The (010) surface of InGaAlP3 in Imm2 (8.0 Å film) was studied in HSE06@PBE, where its calculated min. direct gap equals 2.344 eV. Experiment gives bulk CdCl2 (R-3m) a band gap of 6.4 eV (single crystal, near-normal-incidence reflectance). Within HSE06@PBE, a 2D form of rhombohedral CdCl$_{2}$ (cadmium chloride) in R$\bar{3}$m (2L) is found to have a calculated min. direct gap of 5.024 eV. SnGeSe2 in Pmc21 was studied in LDA, where its calculated min. direct gap equals 0.806 eV. In the lab, bulk TiO2 (anatase, I41/amd) shows a smallest direct gap of 3.98 eV (experiment quoted from earlier work). A (001) slab of orthorhombic TiO$_{2}$ (titanium oxide) in Pnma (13.5 Å thick layer) was studied in GGA-PBEsol, where its calculated min. direct gap equals 2.791 eV. A sheet of InGaSeTe in R3m (1 layer) was studied in HSE, where its calculated min. direct gap equals 1.202 eV. In the lab, bulk PbS0.5Se0.5 (alloy, Fm-3m) shows a band gap of 0.33 eV (300 K). A (11$\bar{2}$0) slab of rhombohedral Pb$_{2}$SSe in R$\bar{3}$m (4.2 Å thick layer) was studied in GGA-PBE, where its calculated min. direct gap equals 1.870 eV. In experiments on AlAs (F-43m), the smallest direct gap is 3.1 eV. Within HSE, AlAs (aluminum arsenide) is found to have a calculated min. direct gap of 2.857 eV. In the lab, bulk HgTe (F-43m) shows a band gap of 0 eV (a semimetal, at an unstated temperature). Within GGA-PBE, a (110) slab of coloradoite (HgTe) (11.8 Å thick layer) is found to have a calculated min. direct gap of 0.405 eV. trigonal MgZnSe$_{2}$ (magnesium zinc selenide) in P3m1 was studied in GGA-PBE, where its calculated min. direct gap equals 1.555 eV. Within GGA-PBEsol, orthorhombic GeSiO$_{4}$ in Cmmm is found to have a calculated min. direct gap of 2.350 eV. Within GGA-PBE, a (001) slab of wolframite-type ScTaO$_{4}$ in P2/c (7.7 Å thick layer) is found to have a calculated min. direct gap of 3.014 eV. As measured, GaAlO3 (alloy, R-3c) has a band gap of 6.45 eV (film, XPS energy-loss onset). Within HSE06@PBE, the (11-20) surface of GaAlO3 in R3c (9.7 Å film) is found to have a calculated min. direct gap of 4.123 eV. In the lab, bulk Ge2SSe (alloy, Pnma) shows a smallest direct gap of 1.38 eV (polarised absorption and photoreflectance). Within HSE06@PBE, a sheet of Ge2SSe in P21/m (2 layers) is found to have a calculated min. direct gap of 1.836 eV. Ge5SSe2Te2 in Cm was studied in HSEsol, where its calculated min. direct gap equals 0.503 eV. Experimentally, PbSeO3 (P21/m) has a band gap of 3.17 eV. monoclinic PbSeO$_{3}$ in P2$_{1}$/m was studied in HSE06@PBE, where its calculated min. direct gap equals 3.897 eV. Within LDA, a (100) slab of tetragonal In$_{3}$As$_{2}$Sb in I$\bar{4}$m2 (6.6 Å thick layer) is found to have a calculated min. direct gap of 0.615 eV. Within WC, a (001) slab of orthorhombic CsAlBr$_{4}$ (cesium aluminum bromide) in Pnma (15.4 Å thick layer) is found to have a calculated min. direct gap of 4.254 eV. In experiments on bulk CdTe (F-43m), the band gap is 1.5 eV (bulk). Within PBE+D3, a (110) slab of CdTe (cadmium telluride) (13.8 Å thick layer) is found to have a calculated min. direct gap of 1.276 eV. Within GGA-PBEsol, a (11$\bar{2}$0) slab of trigonal Hg$_{2}$SSe in P3m1 (6.4 Å thick layer) is found to have a calculated min. direct gap of 1.246 eV. A 2D form of monoclinic Hf$_{2}$ZrS$_{3}$Se$_{3}$ in Cm (2L) was studied in LDA, where its calculated min. direct gap equals 0.614 eV. monoclinic Cd$_{3}$Zn$_{2}$Se$_{4}$Te in Cm was studied in SCAN, where its calculated min. direct gap equals 0.934 eV. A (11$\bar{2}$0) slab of rhombohedral Ga$_{4}$P$_{2}$AsSb in R3m (10.0 Å thick layer) was studied in r²SCAN, where its calculated min. direct gap equals 1.136 eV. Experimentally, Na3Sb (hexagonal, Na3As type, P63/mmc) has a band gap of 1.1 eV (n-type). Within SCAN, a (0001) slab of hexagonal Na$_{3}$Sb (14.3 Å thick layer) is found to have a calculated min. direct gap of 0.963 eV. Within GGA-PBE, the (110) surface of TiS2 in I-42d (5.7 Å film) (remark: doubtful: the cells may differ in a second way, such as a distortion that only some of them made, so their differences needn't come from the stated change) is found to have a calculated min. direct gap of 1.233 eV. Within HSE, a (010) slab of monoclinic HfZrO$_{4}$ (hafnium zirconium oxide) in P2$_{1}$/m (7.1 Å thick layer) is found to have a calculated min. direct gap of 5.270 eV. Within SCAN, a (110) slab of cubic intermetallic ZrCoBi in F$\bar{4}$3m (11.0 Å thick layer) is found to have a calculated min. direct gap of 0.278 eV. Within optB88-vdW, a (11$\bar{2}$0) slab of 2H-CuAlO$_{2}$ in P6$_{3}$/mmc (7.2 Å thick layer) is found to have a calculated min. direct gap of 1.614 eV. Within HSE06@PBE, a (010) slab of monoclinic NaLiY$_{2}$Se$_{4}$ (sodium lithium yttrium selenide) in C2/m (10.1 Å thick layer) is found to have a calculated min. direct gap of 2.464 eV. A (110) slab of cubic Ba$_{2}$AgSb (barium silver antimonide) in Fm$\bar{3}$m (11.8 Å thick layer) was studied in HSE06@PBE, where its calculated min. direct gap equals 0.791 eV. Within PBE0@PBE, a (11$\bar{2}$0) slab of rhombohedral TlBiSeTe in R3m (6.5 Å thick layer) is found to have a calculated min. direct gap of 1.435 eV. A (11$\bar{2}$0) slab of trigonal B$_{2}$NP in P3m1 (5.8 Å thick layer) was studied in GGA-PBE, where its calculated min. direct gap equals 1.074 eV. Within GGA-PBE, a (010) slab of cotunnite-type CaH$_{2}$ (3.5 Å thick layer) is found to have a calculated min. direct gap of 3.517 eV.